DFT results

PBE predicts that a 2D sheet of CdCl4Mn (uniaxial ΔL/L0 = -1% along the in-plane direction orthogonal to a shortest lattice vector) has a net magnetization of 0.83 μB per atom.
PBEsol gives AgLi3 in Fm-3m a near-Fermi-level density of states (DOS, window half-width ≈ 0.2 eV) of 0.374 states/eV per atom, a Fermi-surface average of vF of 7.494 10⁵ m/s, a G_VRH of 8.25 GPa, a modulus of elasticity (Hill average) of 22.55 GPa, a C11 of 30.14 GPa and a C12 of 27.54 GPa.
PBE gives NbSi6V2 in C222 a near-Fermi-level density of states (DOS, window half-width ≈ 0.2 eV) of 0.513 states/eV per atom.
PBEsol predicts that Ge7Si6Sn in C2 (-0.5% isotropic strain within the (100) plane) has a unit-cell edge length a of 12.59 angstrom, a b lattice parameter of 5.589 angstrom, a length of lattice vector c of 8.834 angstrom, a D_calc of 4.294 g/cm^3, an average nearest-neighbor distance of 2.407 angstrom and a minimum first-shell coordination distance d_min of Si of 2.389 angstrom.
r2SCAN gives N5Nb3TaV in Cm (-3.6% isotropic strain within the (001) plane) a unit-cell edge length a of 7.320 angstrom, a b lattice parameter of 2.814 angstrom, a length of lattice vector c of 10.06 angstrom, a D_calc of 9.717 g/cm^3, an average nearest-neighbor distance of 2.113 angstrom and a minimum first-shell coordination distance d_min of Nb of 2.106 angstrom.
LDA predicts that As2STe2 in R3m has a calculated smallest valence-to-conduction band gap at the same k-point of 0.222 eV.
PBEsol gives BrClH2Sr2 in P4mm (under an applied pressure of 4 GPa) a lowest zone-center optical phonon frequency (negative if imaginary) of 99.14 cm-1, an average high-frequency dielectric constant of 4.080, an isotropically averaged refractive index n(λ → ∞) of 2.020 and an optical anisotropy Δn (ne − no) of 0.010.
MACE-MPA-0 (machine-learned potential) gives CoPdSi2 in P21 a ΔHf of -0.45 eV atom⁻¹.
PBE gives Zr3MoSi4 in Pm (on the lattice of Ti3MoSi4) an average nearest-neighbor distance of 2.463 angstrom and an avg. NN distance at the Zr site (7 neighbors) of 2.630 angstrom.
PBEsol predicts that BGaNP in Cm has an average distance from the Ga site to its first coordination shell of 1.962 angstrom.
rigid-ion Morse (force field) predicts that ordered Mg0.5Zn0.5O in Pm (+1% isotropic strain within the (010) plane) has an atomic volume of 11.9 Å³ per atom.
PBE+D3(BJ) predicts that Bi4Cl3P3 in C2/m (-1.5% isotropic strain within the (001) plane) has a unit-cell edge length a of 19.05 angstrom, a b lattice parameter of 3.512 angstrom, a length of lattice vector c of 7.441 angstrom, a D_calc of 6.967 g/cm^3, an average nearest-neighbor distance of 2.751 angstrom and a minimum first-shell coordination distance d_min of P of 2.303 angstrom.
PBE+D3 predicts that ordered Cd0.5Zn0.5Te in Pmn21 has a calculated bandgap energy of 1.08 eV.
PBE gives Ta2O5 in Cmmm (+3% uniaxial strain along [001]) a longest O–neighbour distance in the first coordination sphere of 2.221 angstrom and a mean lateral strain ε_lat of -0.186 %.
MACE-MPA-0+D3(BJ) (machine-learned potential) predicts that Ga3AlAs4 in P3m1 (+1.5% uniaxial strain along [0001], other dimensions held) (remark: without LO-TO splitting) has a maximum zone-center phonon frequency (no LO-TO splitting) of 338 cm-1.
r2SCANh predicts that O8ScSi2Ta in I-4m2 (+1.5% isotropic strain within the (110) plane) has a calculated smallest valence-to-conduction band gap at the same k-point of 5.272 eV.
PBE+D3(BJ) gives WSSe in Pm (-3.6% biaxial strain in the (001) plane, other dimensions held) an E(ε) − E(0) of 44.01 meV per atom and a mean in-plane normal stress in the tension-positive convention of -11.35 GPa.
HSEsol gives Cr2OSBr2 in Pmm2 a highest spin moment of any atom of 3.112 μ_B.
r2SCAN predicts that C5Nb2TaW3 in Cm (+2% isotropic strain within the (010) plane) has a near-Fermi-level density of states (DOS, window half-width ≈ 0.4 eV) of 0.387 states/eV per atom, an E(ε) − E(0) of 14.71 meV per atom and a mean in-plane normal stress in the tension-positive convention of 9.800 GPa.
GW (G₀W₀@PBE) predicts that O2Sn in P3121 has a calculated bandgap energy of 3.21 eV. Experimentally, O2Sn (P42/mnm) has a band gap of 3.7 eV (n-type).
rev-vdW-DF2 gives ReS8Ti3 in P-6m2 (under an applied pressure of 0.5 GPa) a near-Fermi-level density of states (DOS, window half-width ≈ 0.4 eV) of 0.413 states/eV per atom.
PBEsol gives BeMgSe2 in P63mc (remark: doubtful: it includes the strain energy of another functional's geometry) a ΔHf of -0.91 eV atom⁻¹.
PBEsol predicts that Ge2N4Sn in Imma (+1% isotropic strain within the (001) plane) has an atomic volume of 11.2 Å³ per atom.
PBEsol predicts that ordered Sn0.25Ge0.25Si0.5O2 in Cmmm has an atomic volume of 9.3 Å³ per atom.
HSE06@PBE gives AlO3Y in Imma ((001) biaxial strain, ε∥ = +2%, ε⊥ = 0) a calculated bandgap energy of 6.31 eV.
LDA predicts that GeSb2Te7Y2 in P3m1 (-3% isotropic strain within the (0001) plane) has an E(ε) − E(0) of 15.04 meV per atom and a mean in-plane normal stress in the tension-positive convention of -2.745 GPa.
HSE03 gives YScSi2O7 in C2 a calculated bandgap energy of 6.39 eV.
PBEsol predicts that ordered Hf0.5Ti0.5O2 in I-4m2 has a calculated smallest valence-to-conduction band gap at the same k-point of 2.397 eV.
SevenNet-l3i5+D3(BJ) (machine-learned potential) predicts that Cr2LaO6Sc in R3 (under an applied pressure of 5 GPa) has an atomic volume of 11.2 Å³ per atom.
PBEsol gives HfVO4 in P21/c (+1.6% uniaxial strain along [010]) a calculated bandgap energy of 0.00 eV.
r2SCAN gives N11Na3V6 in P4bm (+2.4% isotropic strain within the (100) plane) an atomic volume of 14.3 Å³ per atom.
r2SCAN gives NiAs-type PtSn an atomic volume of 20.4 Å³ per atom. When it is measured, the volume is 19.81 Å³/atom (diffraction).